First-principles data

When CsLiSnS2 (No. 12) is calculated with GGA-PBEsol, the mean atomic volume is 27.8 A^3/atom.

We ran HSE on AgInSe2O8 (C2/m) and found that its mean atomic volume is 15.6 A^3/atom.

We ran r2SCAN-L on MgLaCu2 (Fm-3m) and found that its mean atomic volume is 20.4 A^3/atom.

When MgPb2SnS4 (C2/m) is calculated with GGA-PBEsol, the mean atomic volume is 23.2 A^3/atom.

We ran WC on AgScGeO4 (I-4) and found that its mean atomic volume is 16.1 A^3/atom.

When orthorhombic CuGeO3 (+0.5% biaxial strain in the (001) plane) is calculated with MACE-MPA-0+D3(BJ) (machine-learned potential) (remark: not the ground state), the mean atomic volume is 12.1 A^3/atom. When unstrained CuGeO3 (Pmma) is measured, the volume is 11.98 Å³/atom (diffraction).

We ran HSE06+D3 on SnCl3Br (No. 31) (at 1.5 GPa) and found that its mean atomic volume is 30.3 A^3/atom.

When RuCuZn2 (No. 225) is calculated with HSE, the mean atomic volume is 13.1 A^3/atom.

When ordered SnSe0.5Te0.5 (No. 25) is calculated with SCAN, the mean atomic volume is 30.4 A^3/atom.

We ran HSE on MgScNO (No. 51) and found that its mean atomic volume is 12.3 A^3/atom.

We ran r2SCANh on ordered Mg0.5Hg0.5GeAs2 (No. 82) (-2.4% uniaxial strain along [001]) and found that its mean atomic volume is 24.6 A^3/atom.

When ordered Ba3In0.5Ga0.5O5 (No. 121) (+1.5% biaxial strain in the (001) plane) is calculated with HSE, the mean atomic volume is 18.0 A^3/atom.

When NiCuSn4 (No. 123) is calculated with GGA-PBEsol, the mean atomic volume is 20.8 A^3/atom.

When Ba2SrPd6Sn3 (No. 12) is calculated with PET-MAD-S 1.6 (machine-learned potential), the mean atomic volume is 25.3 A^3/atom.

We ran r²SCAN on Mn2FePd (No. 25) (at 4 GPa) (remark: doubtful: the cells may be in different spin or electronic states, so their differences needn't come from the stated change) and found that its mean atomic volume is 14.1 A^3/atom.

We ran PBEsol+U on ordered AgIn0.5Ga0.5Te2 (No. 82) (at 8 GPa) and found that its mean atomic volume is 27.7 A^3/atom.

When Ba2ZnWO6 (Fm-3m) is calculated with HSE, the mean atomic volume is 13.4 A^3/atom. Experimentally, Ba2ZnWO6 (Fm-3m) has a volume of 13.37 Å³/atom (diffraction).

When K2MgH3F (No. 71) (+2% biaxial strain in the (001) plane) is calculated with r2SCAN+D3(BJ), the mean atomic volume is 15.6 A^3/atom.

When Ba2CrTaSO5 (No. 107) is calculated with OFR2 (remark: not the ground state), the mean atomic volume is 14.5 A^3/atom.

When TaW3V4Ge4 (I4mm) is calculated with r²SCAN, the mean atomic volume is 14.6 A^3/atom.

When ordered In0.5Ga0.5P0.25As0.75 (No. 160) (+2% biaxial strain in the (10-10) plane) is calculated with Hartree-Fock, the mean atomic volume is 26.7 A^3/atom.

When MgPt6Sn (P4/mmm) is calculated with MS2, the mean atomic volume is 15.3 A^3/atom.

When LiSr2NTe (No. 123) is calculated with PET-OMAD-S (machine-learned potential), the mean atomic volume is 22.9 A^3/atom.

When ordered Cd0.75Hg0.25S0.5Se0.5 (No. 25) is calculated with GGA-PBEsol, the mean atomic volume is 26.5 A^3/atom.